r2SCAN+D4 predicts that Nb2S5 [P321] has a calculated VBM–CBM gap of 1.31 eV.

DFT-r2SCAN predicts that ThCr2Si2-type Ni<sub>2</sub>LaAs<sub>2</sub> has a D<sub>calc</sub> of 7.78 g/cm3, an atomization energy per atom of 4.69 eV atom⁻¹ and a DOS(E<sub>F</sub>) of 0.50 per eV per atom.

DFT-r2SCAN gives Ir<sub>5</sub>FeTh<sub>2</sub>Sr<sub>2</sub> [C2/m, monoclinic] a magnetization M of 0.00 μB per atom.

r2SCAN+rVV10 gives Zn<sub>2</sub>BaSb<sub>2</sub> [Pnma, orthorhombic] a D<sub>calc</sub> of 6.21 g/cm3, a formation energy with respect to competing phases of -58 meV per atom and an atomization energy per atom of 2.90 eV atom⁻¹.

DFT-HSE06 gives Al2SnS4 [I4] a calculated VBM–CBM gap of 2.75 eV.

DFT-r2SCAN predicts that TiBi2 [Fddd] has a calculated VBM–CBM gap of 0.00 eV.

DFT-r2SCAN gives Mo<sub>8</sub>GdCa<sub>7</sub>Sr<sub>8</sub>Ba<sub>8</sub>O<sub>47</sub>N [P1, triclinic] a V/N of 14.4 Å^3/atom.

OFR2 predicts that Zr6RhGa [F4132] has a D<sub>calc</sub> of 7.42 g/cm3 and a DOS(E<sub>F</sub>) of 1.04 per eV per atom.

DFT-r2SCAN gives Zr<sub>3</sub>Sc<sub>7</sub>Rb<sub>3</sub>S<sub>15</sub> [Cm, monoclinic] a calculated VBM–CBM gap of 0.00 eV.

r2SCAN+rVV10 gives Zn<sub>11</sub>Se<sub>10</sub>Cl<sub>2</sub> [P-4m2, tetragonal] a formation enthalpy of -0.90 eV atom⁻¹.

r2SCAN+rVV10 predicts that an Ag interstitial defect (Ag<sub>i</sub>) in SnMg<sub>22</sub>Te<sub>24</sub> [P1, triclinic] (remark: may include the filling of a band) has an E<sub>b</sub> of one added Ag atom of 0.37 eV.

DFT-r2SCAN predicts that Ga<sub>2</sub>Ta<sub>3</sub>N<sub>2</sub> [P-6m2, hexagonal] has a formation enthalpy of -0.77 eV atom⁻¹.

DFT-r2SCAN gives WMgCa<sub>5</sub>O<sub>6</sub>F<sub>6</sub> [P1, triclinic] a magnetization M of 0.00 μB per atom.

r2SCAN+U gives WTi<sub>22</sub>O<sub>48</sub> [P2/m, monoclinic] a D<sub>calc</sub> of 4.40 g/cm3, a formation energy with respect to competing phases of 58 meV per atom and a DOS(E<sub>F</sub>) of 0.16 per eV per atom.

DFT-r2SCAN predicts that CaSi<sub>2</sub>S<sub>5</sub> [Cmce, orthorhombic] has a V/N of 24.9 Å^3/atom.

DFT-r2SCAN predicts that skutterudite CoAs3 [Im-3] has a formation enthalpy of -0.28 eV atom⁻¹.

DFT-r2SCAN gives the (001) surface of NaSr3LaTi5O15 [I-42m] a surface energy σ of 1.17 J/m².

DFT-r2SCAN gives Zr3Rh2CuSn3 [Imm2] an average vacancy-set energy of 2.46 eV.

r2SCANh gives Ir<sub>7</sub>CuLa<sub>16</sub>O<sub>48</sub> [P-1, triclinic] a formation enthalpy of -2.41 eV atom⁻¹.

DFT-HSE06 gives B2Te3O12 [R-3m] a calculated min. direct gap of 3.14 eV, a calculated band gap in the presence of spin-orbit coupling of 3.01 eV, a D<sub>calc</sub> of 3.65 g/cm3 and a formation energy with respect to competing phases of 101 meV per atom.

DFT-r2SCAN gives the (021) surface of Ga<sub>3</sub>Ta<sub>2</sub>Zr<sub>3</sub>C [Cmcm, orthorhombic] a surface energy σ of 2.07 J/m².

DFT-r2SCAN gives AlCsF<sub>4</sub> [I4<sub>1</sub>/a, tetragonal] a V/N of 19.8 Å^3/atom. In experiments on AlCsF4 (P-62m), the volume is 16.12 Å³/atom (diffraction).

DFT-HSE06 gives olivine-type ErNaGeO<sub>4</sub> (remark: 4f levels left out) a calculated VBM–CBM gap of 5.52 eV.

revTPSS predicts that RhIrGe2 [Pmn21] has a formation enthalpy of -0.47 eV atom⁻¹.

r2SCAN+rVV10 gives CuNdLi<sub>2</sub>OTeS [Pmmn, orthorhombic] a D<sub>calc</sub> of 5.32 g/cm3 and a formation energy with respect to competing phases of 47 meV per atom.

DFT-r2SCAN gives SnGaF<sub>7</sub> [P2<sub>1</sub>, monoclinic] an ion-clamped dielectric constant (r²SCAN) of 2.36.

r2SCAN, against HSE06's band edges gives substitutional Al on the Ti site (Al<sub>Ti</sub>) in Ti<sub>3</sub>RhLaPb<sub>3</sub>O<sub>12</sub> [R3, rhombohedral] an energy of the defect's acceptor level (E<sub>VBM</sub> = 0) of 0.35 eV, a distance of the deepest charge transition level from the closer band edge of 0.35 eV and a defect capture barrier E<sub>b</sub> (classical) of 2.53 eV.

r2SCAN+rVV10 predicts that La<sub>24</sub>RaAs<sub>23</sub> [C2, monoclinic] has a magnetization M of 0.00 μB per atom.

DFT-r2SCAN predicts that a neutral vacant Co site (Va<sub>Co</sub>) in Pd<sub>9</sub>Co<sub>4</sub>Fe<sub>3</sub>Ta<sub>2</sub> [P4/mmm, tetragonal] has a vacancy-induced Δμ<sub>tot</sub> of -2.37 Bohr magnetons.

DFT-r2SCAN gives Zr9N10 [R3m] a D<sub>calc</sub> of 6.68 g/cm3, a formation energy with respect to competing phases of 81 meV per atom, an atomization energy per atom of 7.03 eV atom⁻¹ and a DOS(E<sub>F</sub>) of 0.20 per eV per atom.

r2SCAN+rVV10 gives NaLi13Cu7Sn7 [R3m] a compression modulus of 50 GPa.

DFT-r2SCAN gives Li5IrSn2 [P-4m2] (element: Ir) a surface energy for the energetically favored orientation and termination of 0.63 J/m², a Φ (lowest-energy face, lowest-energy termination) of 3.61 eV and an Ir fraction of the lowest-energy surface in top view of 0.00 %.